Simulation summary

At the vdW-DF2 level, the Nb$_{\mathrm{Y}}$ defect in zircon-type yttrium orthovanadate (1 in 6) shows a theoretical maximum bandgap in the neighbourhood of the Fermi energy of 2.582 eV and a theoretical electronic gap between occupied and empty levels of 0.157 eV. In the lab, undoped YVO4 (I41/amd) shows a band gap of 3.7 eV (host lattice of activated phosphor).
At the HISS+SOC level, HfPt$_{4}$S$_{4}$Se$_{6}$ (Cm) shows a theoretical maximum bandgap in the neighbourhood of the Fermi energy of 1.181 eV and a theoretical electronic gap between occupied and empty levels of 1.181 eV.
At the DFT (r2SCAN) level, rubidium on the cesium site in Cl4Cs2I2Pd (I4/mmm) (sublattice concentration 1/8) shows a theoretical maximum bandgap in the neighbourhood of the Fermi energy of 0.983 eV and a theoretical electronic gap between occupied and empty levels of 0.983 eV.
According to hybrid DFT (HSE06), Ag3CuF8 (R-3m) has a theoretical maximum bandgap in the neighbourhood of the Fermi energy of 2.723 eV and a maximum spin magnetic moment on a single atom of 1.167 μB.
At the HSE12 level, a 2D slab of ScSeCl shows a theoretical maximum bandgap in the neighbourhood of the Fermi energy of 2.772 eV and a theoretical electronic gap between occupied and empty levels of 2.772 eV.
According to hybrid DFT (HSE06), francium astatide (Pm-3m) has a theoretical maximum bandgap in the neighbourhood of the Fermi energy of 3.413 eV and a theoretical electronic gap between occupied and empty levels of 3.413 eV.
According to hybrid DFT (HSE06), zinc germanate (I4$_{1}$/amd) has a theoretical maximum bandgap in the neighbourhood of the Fermi energy of 3.409 eV and a theoretical electronic gap between occupied and empty levels of 3.409 eV. In experiments on Zn2GeO4 (R-3), the band gap is 4.68 eV.
At the mBEEF level, the Hf$_{\mathrm{Zr}}$ defect in AgFeZr$_{2}$F$_{11}$ (C2/m) (1 in 4) shows a theoretical maximum bandgap in the neighbourhood of the Fermi energy of 1.546 eV and a theoretical electronic gap between occupied and empty levels of 1.171 eV.
At the hybrid DFT (HSE06) level, a neutral N vacancy (site 1 of 2) in Al4N3P (Cmc21) (48-atom cell) shows a theoretical maximum bandgap in the neighbourhood of the Fermi energy of 1.159 eV, a theoretical electronic gap between occupied and empty levels of 1.159 eV, a net spin magnetization integrated over the cell of 1 μB and a maximum spin magnetic moment on a single atom of 0.054 μB.
At the DD-RSH-CAM level, the Mg$_{\mathrm{Bi}}$ defect (site 2 of 2) in Bi$_{4}$V$_{2}$O$_{11}$ (P-1) (1 in 8) shows a theoretical maximum bandgap in the neighbourhood of the Fermi energy of 2.120 eV, a theoretical electronic gap between occupied and empty levels of 1.889 eV, a net spin magnetization integrated over the cell of 1 μB and a maximum spin magnetic moment on a single atom of 0.200 μB.
According to DD-PBE0, the Sb$_{\mathrm{P}}$ defect in wurtzite indium(III) phosphide (5.56% Sb) has a theoretical maximum bandgap in the neighbourhood of the Fermi energy of 1.051 eV and a theoretical electronic gap between occupied and empty levels of 1.051 eV. Experimentally, InP (P63mc) has a band gap of 1.42 eV (nanostructure, 300 K, photoluminescence).
According to DFT-PBEsol, Ta substituting for Ti in ZrTiSi2O8 (Cm) (1 in 4) has a theoretical maximum bandgap in the neighbourhood of the Fermi energy of 3.304 eV and a theoretical electronic gap between occupied and empty levels of 0.000 eV.
According to HSEsol, Tl$_{2}$ZrS$_{3}$ (P2$_{1}$/m) has a theoretical maximum bandgap in the neighbourhood of the Fermi energy of 1.363 eV and a theoretical electronic gap between occupied and empty levels of 1.363 eV.
According to hybrid DFT (HSE06), the neutral Tl$_{\mathrm{i}}$ defect in RbTlC$_{2}$O$_{6}$ (R-3) (30-atom cell) has a theoretical maximum bandgap in the neighbourhood of the Fermi energy of 1.139 eV, a theoretical electronic gap between occupied and empty levels of 1.030 eV, a net spin magnetization integrated over the cell of 1 μB and a maximum spin magnetic moment on a single atom of 0.265 μB.
At the CAM-B3LYP level, the Mg$_{\mathrm{Li}}$ defect in lithium indium diphosphate (P2$_{1}$) (1 in 6) (remark: doubtful: a hybrid seldom loses a moment, so this one has probably kept a false state from its start) shows a theoretical maximum bandgap in the neighbourhood of the Fermi energy of 6.236 eV, a theoretical electronic gap between occupied and empty levels of 0.000 eV, a net spin magnetization integrated over the cell of 0.000 μB and a maximum spin magnetic moment on a single atom of 0.000 μB.
At the DD-r²SCANH level, the Co$_{\mathrm{Al}}$ defect (site 2 of 2) in Sc$_{3}$In$_{3}$Al$_{2}$N$_{8}$ (P3m1) (1 in 4) (remark: doubtful) shows a theoretical maximum bandgap in the neighbourhood of the Fermi energy of 2.057 eV and a theoretical electronic gap between occupied and empty levels of 2.057 eV.
According to HSE06+D3(BJ), the Br$_{\mathrm{Cl}}$ defect in ZrCl$_{2}$I$_{2}$ (P2/c) (1 in 12) has a theoretical maximum bandgap in the neighbourhood of the Fermi energy of 3.037 eV and a theoretical electronic gap between occupied and empty levels of 3.037 eV.
According to DD-r²SCANH, a neutral S vacancy (3-fold site) in RbPS3 (Immm) (40-atom cell) has a theoretical maximum bandgap in the neighbourhood of the Fermi energy of 4.115 eV and a theoretical electronic gap between occupied and empty levels of 4.115 eV.
According to hybrid DFT (HSE06), the neutral V$_{\mathrm{Y}}$ defect in YInSe$_{2}$ (R-3m) (28-atom cell) has a theoretical maximum bandgap in the neighbourhood of the Fermi energy of 1.242 eV and a theoretical electronic gap between occupied and empty levels of 0.000 eV.
According to HSEsol, the neutral V$_{\mathrm{F}}$ defect (site 2 of 5) in BaAgF$_{5}$ (P-1) (28-atom cell) has a theoretical maximum bandgap in the neighbourhood of the Fermi energy of 3.638 eV, a theoretical electronic gap between occupied and empty levels of 2.299 eV, a net spin magnetization integrated over the cell of 1 μB and a maximum spin magnetic moment on a single atom of 0.567 μB.
According to PBE0-1/3, the neutral V$_{\mathrm{Ba}}$ defect (next to 4 Br and 2 Ge) in Ba$_{4}$GeBr$_{4}$ (C2/m) (27-atom cell) (remark: doubtful) has a theoretical maximum bandgap in the neighbourhood of the Fermi energy of 1.643 eV and a theoretical electronic gap between occupied and empty levels of 1.643 eV.
At the AM05 level, the Te$_{\mathrm{W}}$ defect in Ba$_{3}$W$_{2}$O$_{9}$ (R-3c) (1 in 4) shows a theoretical maximum bandgap in the neighbourhood of the Fermi energy of 3.426 eV and a theoretical electronic gap between occupied and empty levels of 3.426 eV.
At the HISS level, the Pt$_{\mathrm{Ag}}$ defect in AgCuAsO$_{4}$ (I-4) (1 in 4) (remark: doubtful) shows a theoretical maximum bandgap in the neighbourhood of the Fermi energy of 2.283 eV.
At the hybrid DFT (HSE06) level, a neutral O vacancy (next to 1 Mn and 1 W) in Ba3Mn2WO9 (P-3m1) (30-atom cell) (remark: doubtful: the moment doesn't fit the electron count, so bands are partly filled on this k-mesh) shows a theoretical maximum bandgap in the neighbourhood of the Fermi energy of 0.228 eV, a theoretical electronic gap between occupied and empty levels of 0.000 eV, a net spin magnetization integrated over the cell of 17.5 μB and a maximum spin magnetic moment on a single atom of 4.188 μB.
According to hybrid DFT (HSE06), the Ta$_{\mathrm{Sc}}$ defect (site 1 of 2) in cubic scandia (1 in 16) has a theoretical maximum bandgap in the neighbourhood of the Fermi energy of 4.583 eV, a theoretical electronic gap between occupied and empty levels of 0.468 eV and a maximum spin magnetic moment on a single atom of 1.187 μB. Measurements on undoped Sc2O3 (cubic, Ia-3) find a band gap of 6.0 eV.
At the B1WC level, the Rh$_{\mathrm{Ge}}$ defect in MgAgAs-type TiPtGe (1 in 8) shows a theoretical maximum bandgap in the neighbourhood of the Fermi energy of 0.296 eV and a theoretical electronic gap between occupied and empty levels of 0.000 eV.
According to BLYP, As substituting for P in MgGeP2 (I-42d) (1 in 16) has a theoretical maximum bandgap in the neighbourhood of the Fermi energy of 1.616 eV and a theoretical electronic gap between occupied and empty levels of 1.616 eV. Experimentally, undoped MgGeP2 (sphalerite, F-43m) has a band gap of 2.0 eV.
At the hybrid DFT (HSE06) level, the neutral V$_{\mathrm{Te}}$ defect (next to 3 Sb) in a sheet of ScSbSe$_{2}$Te (30-atom cell) shows a theoretical maximum bandgap in the neighbourhood of the Fermi energy of 0.668 eV and a theoretical electronic gap between occupied and empty levels of 0.668 eV.
According to LAK, the Si$_{\mathrm{Sb}}$ defect (site 1 of 3) in Sn$_{2}$BiSb$_{3}$Te$_{8}$ (R3m) (8.33% Si) has a theoretical maximum bandgap in the neighbourhood of the Fermi energy of 0.307 eV and a theoretical electronic gap between occupied and empty levels of 0.000 eV.
According to r²SCAN+D3(BJ), S substituting for O in CaCu3Sn4O12 (Im-3) (1 in 24) has a theoretical maximum bandgap in the neighbourhood of the Fermi energy of 1.026 eV and a theoretical electronic gap between occupied and empty levels of 1.026 eV.
According to HSE06+D3(BJ), the neutral hafnium vacancy (V_Hf) (site 4 of 4) in Hf4SSeTe6 (Pm) (simulation box of 24 atoms) has a theoretical maximum bandgap in the neighbourhood of the Fermi energy of 0.480 eV and a theoretical electronic gap between occupied and empty levels of 0.480 eV.
According to BEEF-vdW, the Al$_{\mathrm{V}}$ defect in MgV$_{2}$P$_{2}$O$_{10}$ (C2/m) (1 in 6) (remark: doubtful) has a theoretical maximum bandgap in the neighbourhood of the Fermi energy of 0.800 eV.